Computed values

Cu3AgBr4 [P-43m] / r2SCAN / volume: 24.4 Å³ per atom
indium lead bismuth oxide InPb2BiO6 [Fm-3m] / PBE / volume: 15.1 Å³ per atom
α-MgLiP, +0.5% uniaxial deformation along [110] / LDA / volume: 17.3 Å³ per atom
Ag-Al compound AgAl [Pmmn], biaxial ε_∥ = +2.4%, (010) plane / RPBE / volume: 17.6 Å³ per atom [experimental value: unstrained AgAl (R-3m): volume 17.18 Å³/atom (diffraction)]